Simulation summary

At the rev-vdW-DF2 level, defect stannite HgIn2Te4 shows a bulk modulus of 28 GPa. Experiment gives HgIn2Te4 (I-42m) a bulk modulus of 29.9 GPa (defect stannite, single crystal, ultrasonic pulse superposition).

At the vdW-DF2 level, CsCl-type LaAg shows a lattice constant a of 3.942 Å. Experimentally, LaAg (Pm-3m) has a = 3.814 Å (CsCl type, polycrystal, 298 K, X-ray diffraction).

At the B3LYP level, rock-salt potassium bromide shows a bulk modulus of 13 GPa. In experiments on it, the bulk modulus is 15.5 GPa (298 K).

At the r2SCAN0 level, Ru2TiGe (space group Fm-3m) shows a lattice constant a of 5.992 Å. In experiments on it, a = 6.034 Å (polycrystal, 300 K, powder X-ray diffraction).

At the r2SCAN+D4 level, scandium aluminate perovskite shows an elastic constant C33 of 419 GPa, an elastic constant C44 of 130 GPa and an elastic constant C66 of 171 GPa.

According to LAK, K4Ge(P2S6)2 (space group C2/c, No. 15) has a volume of 26.3 Å³ per atom. In the lab, it shows a volume of 25.91 Å³/atom (293 K, diffraction).

According to AM05, ScAu2 (space group I4/mmm) has an energy of formation of -0.83 eV per atom. Experimentally, it has a formation enthalpy of -250.2 kJ/mol, or -0.8644 eV/atom (high-temperature direct synthesis calorimetry).

According to r2SCAN+rVV10, Reuss's bound, as under hydrostatic pressure, niobium triselenide (NbSe3) (space group P2_1/m, No. 11) has a bulk modulus of 41 GPa.